Task: estimate the DFT-r2SCAN result for CeAuAl in Pnma.
Answer: stiffness matrix element C11 129 GPa, stiffness matrix element C12 44.0 GPa, stiffness matrix element C13 63.5 GPa, stiffness matrix element C22 132 GPa, stiffness matrix element C23 61.6 GPa and stiffness matrix element C33 91.9 GPa

Task: estimate the DFT-r2SCAN result for Co3Hf2Zr in P4/mmm.
Answer: DOS(EF) (with SOC) 0.44 per eV per atom and cohesive energy per atom with spin-orbit coupling (SOC) 5.64 eV atom⁻¹

Q: What does DFT-r2SCAN give for InMg5Sr6 in Cmmm?
A: The optical reflectivity R at 450 nm is 57 %, the optical reflectivity R at 550 nm is 63 %, the optical reflectivity R at 633 nm is 59 % and the optical reflectivity R at 650 nm is 58 %.

Q: What does DFT-r2SCAN give for Au4CaHf in P4/mmm (remark: metallic, and in good metals electrons carry most of the heat)?
A: The B/G is 2.78, the P-wave velocity VP is 3.43 km s⁻¹, the transverse sound velocity is 1.69 km s⁻¹, the mean sound velocity vm is 1.90 km s⁻¹, the Debye temperature (ΘD) is 210 K and the lower limit of lattice thermal conductivity is 0.52 W/m·K.

Task: estimate the DFT-r2SCAN result for TaCr2 in P63/mmc.
Answer: V/N 13.7 A^3/atom
As measured, it has a volume of 14.11 Å³/atom (diffraction).

Q: What does DFT-r2SCAN give for LaY2Mg9 in R-3m?
A: The mean Bader effective charge QB of La is 1.11 e and the mean Bader effective charge QB of Y is 1.18 e.

Q: What does DFT-r2SCAN give for Au4Ba3Ca2Mg2 in P-3m1?
A: The DOS(EF) (with SOC) is 0.56 per eV per atom.

Q: What does DFT-r2SCAN give for NbVW6 in P4/mmm?
A: The E_f is -0.07 eV atom⁻¹.

Q: What does r2SCAN+U give for AgNi(CO3)2 in C2/c?
A: The 4d-projected electron count per Ag site in the occupied bands is 9.5, the DOS-weighted average of E − E_VBM over occupied Ag 4d states is -2.68 eV, the 3d-projected electron count per Ni site in the occupied bands is 8.2, the DOS-weighted average of E − E_VBM over occupied Ni 3d states is -3.37 eV, the 2p-projected electron count per C site in the occupied bands is 1.4 and the DOS-weighted average of E − E_VBM over occupied C 2p states is -6.88 eV.

Q: What does r2SCAN+rVV10 give for CdSn2O2BrCl in Cm?
A: The hole DOS effective mass is 2.9 m_e, the NV (300 K) is 1.2e+20 cm^-3 and the VB1–VB2 splitting is 0.69 eV.

Task: estimate the r2SCAN+U shifted to the HSE06 gap result for CoF4Mg in I-42m.
Answer: energy at which direct absorption first reaches 1 per micrometre 5.55 eV, calculated onset energy in excess of the band gap Eg 0.05 eV, energy at which direct absorption first reaches 10 per micrometre 6.56 eV, direct absorption coefficient at 589 nm 0.00 per μm and maximum theoretical PV efficiency for a 0.5-micrometer-thick absorber (direct absorption only) 0.0 %

Task: estimate the DFT-r2SCAN result for CCaMo2Si2 in P4/mmm.
Answer: Vzz at the Ca nucleus -2.41 ×10²¹ V/m², asymmetry parameter of the electric field gradient at Ca 0.00, modulus of the calcium nuclear quadrupole coupling e²Qq/h 2.38 MHz, highest pure quadrupole resonance frequency of calcium 0.509 MHz, Vzz at the Mo nucleus 18.4 ×10²¹ V/m² and asymmetry parameter of the electric field gradient at Mo 0.44